Crystal	Symmetry	System	experiment	Method	Remark	Result
monoclinic CdZn₄S₂Te₃	Cm, #8	-	-	r²SCAN+rVV10	doubtful	direction-averaged hole mass mh (harmonic mean) 0.265 m0
tetragonal Ba₂CoZnN	P4/mmm, #123	-	-	DFT (PBEsol)	-	mean atomic volume 23 Å³ per atom
orthorhombic In₄GaAsSb₄	Imm2, #44	-2.4% equibiaxial strain in (001)	-	optPBE-vdW	-	calculated energy gap 0.0 eV
rhombohedral Cr₂CP₂	R3̄m, #166	-	-	HSE06+D3(BJ)	-	electronic density of states near the Fermi level (within about 0.2 eV) 0.536 states/eV per atom; Hill-averaged shear modulus GH 120.1 GPa; E_Hill 311.6 GPa; ν_VRH 0.297; polycrystalline P-wave velocity 8.463 km s⁻¹; S-wave velocity of the polycrystalline material 4.549 km s⁻¹
tetragonal Tl₂CuSbS₄	I4̄2m, #121	-	-	DFT (PBEsol)	-	electronic density of states near the Fermi level (within about 0.2 eV) 0.298 states/eV per atom
C54 TiSi2	Fddd	-3.6% biaxial strain in the (001) plane, other dimensions held	-	DFT (PBEsol)	-	electronic density of states near the Fermi level (within about 0.2 eV) 0.356 states/eV per atom; elastic strain energy 46.23 meV/atom; average in-plane normal stress (+ tensile, − compressive) -16.50 GPa
cubic IrSn₂	Fm3̄m, #225	-	volume 21.22 Å³/atom (diffraction)	PET-MAD-S 1.6 (machine-learned potential)	-	mean atomic volume 22 Å³ per atom
hexagonal PbAt₂	P6₃mc, #186	uniaxial strain ∥ [112̄0]: +2.4%	-	r²SCAN+rVV10	-	lowest optical-branch frequency at the BZ center (negative for an imaginary mode) 13.26 cm-1
rhombohedral CdLa₂SiO₆	R3̄, #148	-	-	hybrid DFT (HSE06)	-	calculated energy gap 5.5 eV
Al4N3P	Cm	-	-	M06	-	calculated energy gap 2.1 eV
orthorhombic MoPd	Pmma, #51	-	-	DFT (PBEsol)	-	D_calc 11.44 g/cm^3; average nearest-neighbor distance 2.706 Å; unit cell dimension a 4.430 Å; b-axis lattice constant 2.706 Å; unit cell dimension c 4.900 Å; average nearest-neighbor distance at the 12-coordinate Mo site 2.750 Å
tetragonal PdNi₄AlP	P4/mmm, #123	-	-	HISS	-	calculated energy gap 0.0 eV
hexagonal vanadium(IV) sulfide	P6₃mc, #186	-	-	rVV10	not the ground state; doubtful	lowest optical-branch frequency at the BZ center (negative for an imaginary mode) 28.90 cm-1
tetragonal NbCo₂Al₃	P4/mmm, #123	-	-	DFT-LDA	-	mean atomic volume 13 Å³ per atom
orthorhombic WPdNi	Cmcm, #63	-	-	LDA (VWN)	-	calculated energy gap 0.0 eV
tetragonal germanium disulphide	I4̄2d, #122	-1.2% equibiaxial strain in (110)	-	DFT (r2SCAN)	-	lowest optical-branch frequency at the BZ center (negative for an imaginary mode) 101.0 cm-1
orthorhombic Zr₂Co₂Ag	Immm, #71	-1.5% equibiaxial strain in (001)	-	PET-OMat-S (machine-learned potential)	without LO-TO splitting	ω_max(Γ) 275 cm-1
WAlB4	P6/mmm	-	-	hybrid DFT (HSE06)	without LO-TO splitting	ω_max(Γ) 931 cm-1
orthorhombic Mg₃ZnSe₄	Amm2, #38	-1% equibiaxial strain in (010)	-	HSE06+BSE	-	n(589 nm) with excitonic effects 2.457
orthorhombic ScAg	Cmcm, #63	-	-	DFT (PBEsol)	-	electronic density of states near the Fermi level (within about 0.2 eV) 0.819 states/eV per atom; mean Fermi speed 2.470 10⁵ m/s; Drude ħω_p (rms average over x, y and z) 2.788 eV; orientationally averaged ρλ figure of merit 21.82 10⁻¹⁶ Ω m²
Y2AuAg	Amm2	-	-	HSEsol	-	lowest optical-branch frequency at the BZ center (negative for an imaginary mode) 82.92 cm-1
tetragonal La₂AsSe	P4/mmm, #123	-	-	hybrid DFT (HSE06)	-	Debye temperature from elastic constants 283.9 K
cubic ZrAuAl	F4̄3m, #216	-	-	EAM (force field)	-	lowest optical-branch frequency at the BZ center (negative for an imaginary mode) 140.0 cm-1
Sc2TiCo3	P2/m	-	-	DFT (PBEsol)	-	electronic density of states near the Fermi level (within about 0.4 eV) 0.667 states/eV per atom; spin polarization near the Fermi level 13.53 %; maximum local spin moment 0.539 μB
rhombohedral BaSrAsI	R3m, #160	+1.6% equibiaxial strain in (112̄0)	-	rSCAN	-	calculated energy gap 1.7 eV
hexagonal TaNbCN	P6̄m2, #187	-	-	DFT (r2SCAN)	-	intrinsic resistivity at 300 K 34 μΩ-cm
ZnIn2Te4	P-42m	-	-	DFT-LDA	-	mean atomic volume 32 Å³ per atom
BaCrSO	P21/m	-	-	EV93	-	total magnetic moment per atom 0.0 μ_B/atom
HfVW	P3m1	-	-	DFT (r2SCAN)	-	phonon resistivity ρph perpendicular to c at T = 300 K 53.38 μΩ-cm; phonon-limited resistivity along the c axis at 300 K 27.38 μΩ-cm; electron-phonon coupling strength λ 0.855; mean free path le of conduction electrons at 300 K 2.893 nm
orthorhombic Cd₃ZnTeS₃	Pmm2, #25	-	-	DFT (r2SCAN)	-	highest phonon frequency at q = 0 for the cell used in the calculation 286.5 cm-1; Cd₃ZnS₄–Cd₃ZnTe₄ mixing energy (Pmm2 endmembers as reference) 22.60 meV/atom
rhombohedral Y₃ZrCo₆Al₂	R3m, #160	-	-	DFT (r2SCAN)	-	ΔEf -0.2 eV per atom
Cr2Pd	P4/nmm	at 2 GPa	-	HSE12s	without LO-TO splitting	ω_max(Γ) 433 cm-1